First-principles data

formula & space group & system & functional & remark & total magnetic moment per atom [μ_B/atom] & measured \\
\hline
tetragonal CoPt2Ni9 & #123 & uniaxial strain ∥ [100]: +1.6% & TM & - & 0.7 & - \\
monoclinic Co3PtNi2 & #10 & - & HSE06 & - & 1.4 & - \\
tetragonal Co2AgCu & #99 & - & HSEsol & doubtful: the cells may be in different spin or electronic states, so their differences needn't come from the stated change & 1.0 & - \\
tetragonal UCuP2 & #139 & - & PBEsol+SOC & doubtful & 0.3 & net moment 0.245 μB/atom (by magnetic measurements, on a single crystal) \\